Calculated properties

Calculations on 2H-molybdenum diselenide (geometry from r2SCAN plus rVV10 nonlocal correlation) with QSGW yield a calculated band gap of 1.42 eV. Experiment gives it a band gap of 1.1 eV (indirect).
Calculations on rock-salt lithium chloride (space group Fm-3m) with rVV10 yield a calculated band gap of 6.22 eV. Experiment gives LiCl (Fm-3m) a band gap of 9.4 eV (NaCl structure).
Calculations on thallium vanadium sulfide (space group I-43m) with OFR2 yield a calculated band gap of 2.01 eV. In experiments on it, the optical gap is 1.8 eV (optical transmittance edge).
Calculations on half-Heusler NiMnSb (space group F-43m) (using the r²SCAN-relaxed structure) with LAK yield a calculated band gap of 0.00 eV. Experiment gives NiMnSb (F-43m) a band gap of 0 eV (C1_b half-Heusler, metallic, no gap).
With PBE0, we obtain for EuCdGeS4 (space group Ama2) (on the r2SCAN structure) a calculated band gap of 2.85 eV. In experiments on EuCdGeS4 (Ama2), the band gap is 2.5 eV (orthorhombic).
Calculations on SrHI₃O₉ (space group P2₁/c) (using the r²SCAN-relaxed structure) with G₀W₀@r2SCAN, plus r2SCAN's shift by spin-orbit coupling yield a calculated band gap of 5.30 eV.
With HSEsol, we obtain for iridium disulfide (space group Pnma) a calculated band gap of 1.35 eV. Experiment gives it an optical gap of 0.9 eV (orthorhombic, polycrystal, p-type).
With vdW-DF-cx, we obtain for silicon tetraiodide (space group Pa-3) a calculated band gap of 2.58 eV.
With HSE06+D3, we obtain for Li2ZnSnSe4 (space group Pc) a calculated band gap of 2.70 eV. In experiments on it, the band gap is 2.0 eV (powder, diffuse reflectance).
Calculations on CaNb2O6 (space group Pbcn) (on the r2SCAN structure) with G₀W₀@r2SCAN yield a calculated band gap of 5.79 eV.
Calculations on Hg7InS6Cl5 (space group P-1) (on the r2SCAN+rVV10 structure) with an optimally tuned hybrid with spin-orbit coupling yield a calculated band gap of 2.91 eV. Experimentally, Hg7InS6Cl5 (triclinic) has a band gap of 2.54 eV.
Calculations on tetragonal thallium indium diselenide (space group I4/mcm) with HSE06 yield a calculated band gap of 1.24 eV. As measured, TlInSe2 (I4/mcm) has a band gap of 1.1 eV.
Calculations on Rb₄GeP₄Se₁₂ (space group Pca2₁) (geometry from r2SCAN plus rVV10 nonlocal correlation) with r2SCANh yield a calculated band gap of 2.25 eV. Measurements on Rb4GeP4Se12 (orthorhombic) find a band gap of 2.0 eV.
With evGW0, we obtain for Pb₂RbCl₅ (space group P2₁/c) (geometry from r2SCAN plus rVV10 nonlocal correlation) a calculated band gap of 5.83 eV. Measurements on Pb2RbCl5 (P21/c) find a band gap of 4.83 eV (monoclinic).
Calculations on marcasite-type osmium diphosphide (space group Pnnm) with revPBE yield a calculated band gap of 0.76 eV. As measured, OsP2 (Pnnm) has an optical gap of 1.2 eV (ceramic, 298 K, diffuse reflectance).
Calculations on barium azide (space group P2₁/m) with PBE0 yield a calculated band gap of 5.87 eV.
Calculations on BiBa₆B₃S₁₂ (space group P2₁/c) with RPBE (remark: it relaxed far from the starting structure) yield a calculated band gap of 2.62 eV.
Calculations on Ta₃Ba₄LiO₁₂ (space group P6₃mc) with HSE06 yield a calculated band gap of 4.73 eV.
Calculations on ZnSeO3 (space group Pbca) with rev-vdW-DF2 yield a calculated band gap of 4.01 eV.
With HSE06+D3, we obtain for GaYBa₂Te₅ (space group Cmc2₁) a calculated band gap of 1.00 eV. Experimentally, it has a band gap of 1.08 eV (powder, diffuse reflectance).
With HSE06 with spin-orbit coupling, we obtain for α-GeSe (space group Pnma) (on the r2SCAN+rVV10 structure) a calculated band gap of 1.33 eV. When it is measured, the band gap is 1.0 eV (single crystal, optical absorption).
Calculations on calcite-type gallium borate (space group R-3c) (using the r²SCAN-relaxed structure) with LC-ωPBE yield a calculated band gap of 12.13 eV.
Calculations on defect stannite In₂HgTe₄ with r2SCAN0 yield a calculated band gap of 2.08 eV. Measurements on it find a band gap of 0.9 eV (defect stannite, single crystal, 300 K, direct, E perpendicular to c, electroreflectance).
Calculations on AgCd2GaS4 (space group Pmn21) with B3LYP yield a calculated band gap of 2.32 eV. In the lab, it shows a band gap of 2.28 eV (single crystal, 297 K, optical absorption edge).
Calculations on β-K2SO4-type barium orthosilicate (using the r²SCAN-relaxed structure) with HSE06 yield a calculated band gap of 6.42 eV.
With TASK, we obtain for InYBa₂Te₅ (space group Cmc2₁) (geometry from r2SCAN plus rVV10 nonlocal correlation) a calculated band gap of 1.51 eV. As measured, it has a band gap of 1.36 eV (powder, diffuse reflectance).
Calculations on zinc-blende ZnS (space group F-43m) (using the r²SCAN-relaxed structure) with G₀W₀@r2SCAN yield a calculated band gap of 3.74 eV. In the lab, ZnS (F-43m) shows a band gap of 3.6 eV (sphalerite, at Γ).
With PBE0, we obtain for alpha′-V₂NaO₅ a calculated band gap of 2.29 eV. Measurements on it find an optical gap of 0.9 eV (single crystal, 300 K, ellipsometry).
Calculations on ScGdS₃ (space group Pnma) (using the r²SCAN-relaxed structure) with HSE06 yield a calculated band gap of 2.80 eV. Measurements on it find a band gap of 2.1 eV (optical band gap).
With HSE06, corrected for spin-orbit coupling, we obtain for monoclinic tungsten dioxide (space group P2₁/c) a calculated band gap of 0.00 eV.
Calculations on Ba₄B₁₁O₂₀F (space group Cmc2₁) with vdW-DF3-opt2 yield a calculated band gap of 4.89 eV.
With B3LYP, we obtain for chalcopyrite silver aluminum telluride (geometry from r2SCAN plus rVV10 nonlocal correlation) a calculated band gap of 2.40 eV. When it is measured, the band gap is 2.35 eV (chalcopyrite).